When LaPO4 (P21/c) is measured, the band gap is 8.7 eV. Within PBE, monazite LaPO4 is found to have a calculated VBM–CBM gap of 4.55 eV. Experiment gives Na2In2SiS6 (Cc) a band gap of 3.27 eV (monoclinic). Na2In2SiS6 (Cc) (on the r2SCAN structure) was studied in mTASK, where its calculated VBM–CBM gap equals 4.38 eV. When OsP2 (Pnnm) is measured, the band gap is 1.2 eV (powder, 300 K, optical reflectance). marcasite-type OsP2 was studied in PBE, where its calculated VBM–CBM gap equals 0.76 eV. Experimentally, In4Se3 (Pnnm) has a band gap of 0.65 eV. In4Se3 (Pnnm, orthorhombic) was studied in r2SCANh, where its calculated VBM–CBM gap equals 0.99 eV.